First-principles data

As measured, MgZn3O4 (alloy, P63mc) has a band gap of 3.83 eV (film, optical absorption). Within PBE0@PBE, a neutral O vacancy (next to 2 Mg and 2 Zn) in MgZn3O4 (Amm2) (32-atom cell) is found to have a calculated largest Eg near the Fermi energy of 3.154 eV and a calculated E_gap (HOMO-LUMO) of 3.154 eV.